Calculated properties

Compound; Symmetry; System; Method; V/N [A^3/atom]; expt.
tetragonal perovskite strontium stannate; -; -; SevenNet-l3i5 (machine-learned potential); 13.8; SrSnO3 (Pnma): volume 13.07 Å³/atom (diffraction)
wurtzite germanium carbide; -; -; GFN1-xTB (tight binding); 12.4; -
TiNbN2; No. 123; under uniaxial strain of -0.8% in the [001] direction; SCAN; 10.1; -
Ni2AsBr; No. 187; pressure: 5 GPa; WC; 14.9; -
Sc3P2; No. 83; -1% isotropic strain within the (001) plane; SevenNet-l3i5 (machine-learned potential); 18.9; -
Cd3Mg4O7; No. 44; -; r2SCAN meta-GGA; 13.6; -
cubic germanium selenide; -; -; rSCAN; 22.1; GeSe (Pnma): volume 22.57 Å³/atom (diffraction)
TaNbMoP3; No. 146; -; DFT (PBE); 15.5; -
Cd4SSeTe2; No. 156; -; DFT-LDA; 29.6; -
titanium monosilicide (TiSi); No. 65; -1.6% isotropic strain within the (010) plane; DFT (PBE); 14.5; -
Cd2AsI; No. 156; -; PBE+D3(BJ); 33.2; -
NaVO2F2; No. 11; -; PBE+U; 13.5; NaVO2F2 (P21): volume 12.96 Å³/atom (diffraction)